First-principles data

- 2H-LiTaS<sub>2</sub>, under uniaxial strain of -1% in the [1-100] direction: r2SCAN harmonic mean of the directional hole effective masses 0.567 m₀, strain energy 1.060 meV per atom, uniaxial stress (tension positive) -2.086 GPa
- monoclinic Pt<sub>3</sub>Ni<sub>4</sub>Sn intermetallic (C2/m): HSE12s calculated bandgap energy 0.00 eV
- o-hafnium oxide (Pca2<sub>1</sub>), under +1.12% shear between [010] and [001]: HSE06 mean NN distance 2.062 angstrom, smallest first-neighbour distance of hafnium 2.031 angstrom, distance from Hf to its farthest first-shell neighbor 2.257 angstrom
- tetragonal Sc<sub>5</sub>IrGa<sub>2</sub> intermetallic (I4/mmm), in the Ti<sub>5</sub>IrGa<sub>2</sub> lattice: r2SCAN D(E) averaged from about 0.2 eV below to about 0.2 eV above E<sub>F</sub> 0.762 states/eV per atom, Voigt–Reuss–Hill shear modulus 40.40 GPa, E<sub>Hill</sub> 113.2 GPa, C11 325.1 GPa, C12 97.90 GPa, C13 179.6 GPa
- orthorhombic Cd<sub>4</sub>AsSe<sub>2</sub>I (Ama2): HSE06 E<sub>form</sub> -0.57 eV/atom
- SrCdW2O8 (I-4): TPSS (remark: doubtful) harmonic mean of the directional hole effective masses 2.415 m₀
- triclinic C<sub>4</sub>H<sub>6</sub>Cl<sub>10</sub>Ge<sub>4</sub> (P-1), under uniaxial strain of -1% in the [010] direction: rVV10 strain energy 0.060 meV per atom, uniaxial stress (tension positive) -0.076 GPa
- Ba2AgAl (R3m): PBEsol C13 7.95 GPa, C33 11.18 GPa, C44 3.59 GPa, Hill-averaged Poisson ratio 0.293, polycrystalline longitudinal sound velocity 2.264 km/s, shear sound speed (polycrystalline) 1.224 km/s
- trigonal Hf<sub>6</sub>NO (P-3), under biaxial strain of -1% in the (0001) plane: r2SCAN strain perpendicular to the (0001) plane 0.743 %
- orthorhombic Lu<sub>2</sub>SSe<sub>2</sub> (Immm), under uniaxial strain of -2% in the [001] direction: AM05 m<sub>e</sub>* 0.34 m₀
- tetragonal Ba<sub>2</sub>Cd<sub>2</sub>AsSbF<sub>2</sub> (P4mm), in the Ba<sub>2</sub>Zn<sub>2</sub>AsSbF<sub>2</sub> lattice: PET-MAD-S 1.6 (machine-learned potential) Voigt–Reuss–Hill shear modulus 31.00 GPa, E<sub>Hill</sub> 80.11 GPa, C11 121.5 GPa, C12 42.25 GPa, C13 49.87 GPa, C33 69.48 GPa
- cubic Ag<sub>3</sub>AsO<sub>4</sub> (silver arsenate) (P-43n), external pressure of 4 GPa: r2SCAN cell volume per atom 13.9 A^3/atom [measured: Ag3AsO4 (P-43n) at ambient pressure: volume = 14.31 Å³/atom (diffraction)]
- cubic NaAc<sub>2</sub>FeS<sub>6</sub> (sodium actinium iron sulfide) (Fm-3m): HISS calculated bandgap energy 0.00 eV
- B2PAs (I-42d), -0.8% uniaxial strain along [001]: PBEsol m<sub>e</sub>* 0.30 m₀
- BaP2O4H4 (Ccce), +1% uniaxial strain along [001]: GW (G0W0@PBEsol) calculated bandgap energy 7.45 eV
- BaSr3Au4Pb4 (C2/m), on the lattice of BaSr3Au4Sn4: r2SCAN mean NN distance 2.969 angstrom, average distance from the Pb site to its 3 nearest neighbors 2.795 angstrom